Simulation summary

Formula  Space group  Case  Functional  Remark  Result  experiment
NaLiCrF5  P-1  -  r2SCAN  -  highest spin magnetic moment among all atomic sites 2.870 μB  -
LuYTi2O6  P4/mmm  -  PBE  without LO-TO splitting  maximum zone-center phonon frequency (no LO-TO splitting) 722 cm^-1  -
InScMn2O6  P-3m1  -  MACE-MPA-0 (machine-learned potential)  without LO-TO splitting  maximum zone-center phonon frequency (no LO-TO splitting) 667 cm^-1  -
α-gallium(III) nitride  -  uniaxial strain ε = -1% along [1-100]  HSE06@PBE  -  calculated minimum direct energy gap 2.915 eV  unstrained GaN (P63mc): band gap = 3.4 eV (bulk)
triiron silicide (Fe3Si)  Pm-3m  -  PBEsol  -  density 7.420 g/cm3; mean NN distance 2.492 angstrom; lattice parameter a 3.524 angstrom; average Fe-site bond length (12 nearest neighbors) 2.492 angstrom  Fe3Si (D0_3, Fm-3m): density = 7.25 g/cm³ (from lattice parameters)
Sn2Ge5Si  P3m1  uniaxial strain ε = +1.5% along [0001]  GFN1-xTB (tight binding)  -  strain energy 1.862 meV atom⁻¹; σ (uniaxial, tension positive) 1.478 GPa  -
Co2Pd3Si10  I4/mmm  under biaxial strain of +0.8% in the (001) plane  AM05  -  average DOS within approximately ±0.4 eV of the Fermi level 0.253 states/eV per atom  -
3R-MoSSe  R3m  -  HSE06@PBE  -  calculated band gap 1.1 eV  MoSSe (Janus 1H monolayer, P3m1): optical gap = 1.75 eV (monolayer, 77 K, photoluminescence)
Zn2SeTe  R3m  biaxially strained by -3% in the (0001) plane, cell otherwise fixed  PET-MAD-S 1.6 (machine-learned potential)  -  min. optical phonon freq. at Γ (imag. as negative) 50.34 cm^-1  -
silicon dioxide (SiO2)  P6222  under biaxial strain of +1.5% in the (10-10) plane  non-SCC DFTB (tight binding)  -  mean atomic volume 13 Å^3/atom  unstrained SiO2 (P6222): volume = 13.23 Å³/atom (diffraction)
YAlO3  R-3c  started as R-3c  optB88-vdW  -  mean atomic volume 10 Å^3/atom  YAlO3 (P63/mmc): volume = 12.34 Å³/atom (diffraction)
tetragonal PTO  -  under biaxial strain of +2.4% in the (100) plane  revPBE  -  strain energy 4.978 meV atom⁻¹; avg. in-plane stress (+ = tension) 2.208 GPa  -
HfZr3Ti2N6  Cm  -  PET-OMat-S (machine-learned potential)  -  mean atomic volume 11 Å^3/atom  -
Co4GaGe3  R3  -  PBEsol  -  mean atomic volume 12 Å^3/atom  -
Sc2PCl2I  -  2D slab  PBEsol  -  electron affinity (EA) 3.8 eV  -
TaWC2  R-3m  -  PBE  -  total density of states (TDOS) at EF 0.367 states/eV per atom; Fermi-surface average of vF 7.727 10⁵ m/s  -
SnSi3Ge4  Pmm2  -  r2SCAN  without LO-TO splitting  maximum zone-center phonon frequency (no LO-TO splitting) 408 cm^-1  -
Rb2ThF6  P-62m  at the lattice parameters of K2ThF6  r2SCAN  -  min. optical phonon freq. at Γ (imag. as negative) 70.92 cm^-1; mean electronic dielectric constant ε∞ 2.397; directionally averaged long-wavelength refractive index 1.548; double refraction (ne − no) 0.029  -
HfSnS2Se2  -  sheet, +1% uniaxial strain in its plane, at right angles to a shortest lattice vector  r2SCAN  -  lattice parameter a 3.713 angstrom; b lattice parameter 6.603 angstrom; mean NN distance 2.579 angstrom; distance between the outermost atomic planes 3.013 angstrom; distance from sulfur to the closest atom in its first coordination shell 2.502 angstrom; maximum first-shell bond length around sulfur 2.773 angstrom  -
Pb2ZrTiO6  P4/mmm  -  r2SCAN  -  calculated band gap 2.0 eV  -
FeSi-type cobalt monosilicide  -  at the lattice parameters of CoGe  PBEsol  without LO-TO splitting  maximum zone-center phonon frequency (no LO-TO splitting) 366 cm^-1  unstrained CoSi (P213): highest zone-centre phonon = 420 cm⁻¹ (single crystal, infrared reflectivity)
AuBiF4  Cmmm  -  HSE06@PBE  -  calculated minimum direct energy gap 1.814 eV  -
SnSi3C  C2/m  -  PBE  doubtful  average DOS within approximately ±0.2 eV of the Fermi level 0.321 states/eV per atom  -
WTaSe2Te2  P-6m2  -  PBE  doubtful: it includes the strain energy of another functional's geometry  enthalpy of formation -0.4 eV/atom  -